| compound | space group | system | method | remark | result | experiment |
|---|---|---|---|---|---|---|
| Sn | P4_32_12, #96 | - | PBEsol | - | volume 29.5 Å³ per atom | Sn (I41/amd): volume = 27.05 Å³/atom (diffraction) |
| Ni4Co2FeMn | Pmm2, #25 | +1.5% (001) biaxial strain | PBEsol | - | density of states within about 0.2 eV of the Fermi level 1.039 states/eV per atom; spin polarisation near the Fermi level -10.20 %; largest spin moment on one atom 2.806 μB; energy relative to the unstrained cell 3.610 meV/atom; mean in-plane stress, positive in tension 3.389 GPa | - |
| Sb2AlP3 | Cm, #8 | - | PBEsol | - | mean distance from the Sb site to its 4 nearest neighbours 2.698 Å | - |
| ReSSe | P-1, #2 | - | PBE+D3(BJ) | doubtful | electron effective mass 0.75 electron masses | - |
| ZrHf2S2Se4 | - | two-dimensional (2D) nanosheet, uniaxial ΔL/L0 = +2.25% along the in-plane direction orthogonal to a shortest lattice vector | optB86b-vdW | - | electron affinity 5.11 eV | - |
| wurtzite ZnTe | P6_3mc, #186 | - | PBEsol | - | volume 27.9 Å³ per atom | volume = 27.59 Å³/atom (diffraction) |
| Mg4SSeTe2 | Pm, #6 | - | PET-OMAD-S (machine-learned potential) | - | energy relative to the Pmm2 order -9.281 meV/atom | - |
| Ga2Al2N2AsP | P2 | +1.5% biaxial strain in the (001) plane, other dimensions held | r2SCAN | - | energy relative to the unstrained cell 5.688 meV/atom; mean in-plane stress, positive in tension 3.761 GPa | - |
| ordered HgS0.2Se0.8 | R3m, #160 | under uniaxial strain of -2% in the [0001] direction | r2SCAN | - | energy relative to the unstrained cell 2.107 meV/atom; uniaxial stress, positive in tension -1.079 GPa | - |
| Co2Ta | Fd-3m, #227 | - | PBEsol | - | magnetic moment 0.19 μB per atom | - |
| Li4FeNi3O8 | R-3m | - | r2SCAN | - | largest spin moment on one atom 3.710 μB | - |
| ordered Mg0.5Zn0.5Se | R3m, #160 | under 3 GPa pressure | PBEsol | - | lowest optical phonon at the zone centre (negative if imaginary) 46.84 cm⁻¹ | - |
| NbP | I41md | +1% biaxial strain in the (001) plane | MACE-MPA-0 (machine-learned potential) | - | energy relative to the unstrained cell 3.751 meV/atom; mean in-plane stress, positive in tension 3.791 GPa | - |
| ZrMoN2 | P-6m2, #187 | - | MACE-MPA-0 (machine-learned potential) | doubtful: it relaxed to a cell whose proportions differ from the given one's by over 8% | formation energy -0.87 eV per atom | - |
| HfNbSi4 | Amm2 | - | PET-MAD-S 1.6 (machine-learned potential) | - | lowest optical phonon at the zone centre (negative if imaginary) 115.4 cm⁻¹ | - |
| Al2NP | P-3m1, #164 | - | rev-vdW-DF2 | - | lattice constant a 2.993 Å; lattice constant c 6.101 Å; density 3.470 g/cm³; mean distance to the nearest neighbour 2.212 Å | - |
| TaHfO4 | P4/mmm, #123 | - | SevenNet-0 (machine-learned potential) | - | bulk modulus 256 GPa | - |
| PbSnSSe | Pm | -2% biaxial strain in the (001) plane | B3PW91 | - | calculated band gap 1.32 eV | - |
| LuY | Pm-3m | - | PBEsol | - | density 7.415 g/cm³; mean distance to the nearest neighbour 3.373 Å; lattice constant a 3.895 Å; shortest distance from Lu to another atom 3.373 Å | - |
| ReSTe | P3m1 | - | PBE+D3(BJ) | - | formation energy -0.07 eV per atom | - |
| VNbCN | P3m1 | -3% biaxial strain in the (0001) plane | r2SCAN | - | volume 9.4 Å³ per atom | - |
| AlNiCo | I4mm, #107 | uniaxial strain ∥ [110]: +3%, transverse dimensions constant | PBE | - | density of states within about 0.2 eV of the Fermi level 1.421 states/eV per atom; mean Fermi velocity 1.848 10⁵ m/s; spin polarisation near the Fermi level -65.25 %; largest spin moment on one atom 1.074 μB; energy relative to the unstrained cell 8.544 meV/atom; uniaxial stress, positive in tension 7.838 GPa | - |
| VTa2C3 | Immm, #71 | +1.2% (001) biaxial strain | MACE-MPA-0 (machine-learned potential) | - | energy relative to the unstrained cell 5.735 meV/atom; mean in-plane stress, positive in tension 7.138 GPa | - |
| cubic perovskite RuSrO3 | - | - | PBE | - | lattice constant a 3.963 Å; density 6.312 g/cm³; mean distance to the nearest neighbour 2.146 Å | RuSrO3 (orthorhombic, Pnma): density = 6.484 g/cm³ |
| Mg3P2 | Pn-3m | +1.5% biaxial strain in the (111) plane, other dimensions held | HSE06@PBE | - | calculated smallest direct gap 1.844 eV | unstrained Mg3P2 (Ia-3): band gap = 1.6 eV (approximate value) |
| PtBaSi3 | I4mm, #107 | under uniaxial strain of -0.5% in the [001] direction | PET-MAD-S 1.6 (machine-learned potential) | without LO-TO splitting | highest zone-center phonon 341 cm⁻¹ | - |
| TiCa2SiO6 | P4/mmm, #123 | under uniaxial strain of +1% in the [110] direction | PBE | - | calculated smallest direct gap 2.430 eV | - |
| NiPb2Ge2O7 | P2_12_12, #18 | - | r2SCAN | - | magnetic moment 0.17 μB per atom | - |
| PbSiGe2 | P-4m2, #115 | -0.5% (001) biaxial strain | rev-vdW-DF2 | - | density of states within about 0.2 eV of the Fermi level 0.124 states/eV per atom; energy relative to the unstrained cell 0.365 meV/atom; mean in-plane stress, positive in tension -0.419 GPa | - |
| TiCa6O8 | Fm-3m, #225 | - | SevenNet-0 (machine-learned potential) | - | lowest optical phonon at the zone centre (negative if imaginary) 117.5 cm⁻¹ | - |
| YMgKN2 | P-4m2, #115 | under 3 GPa pressure | PBEsol | - | electron effective mass 0.33 electron masses | - |
| In3Ga2P2As3 | R3m | at 3 GPa | r2SCAN | - | lattice constant a 4.074 Å; lattice constant c 50.25 Å; density 5.316 g/cm³; mean distance to the nearest neighbour 2.454 Å; shortest distance from As to its first shell of neighbours 2.473 Å; longest distance from As to its first shell of neighbours 2.601 Å | - |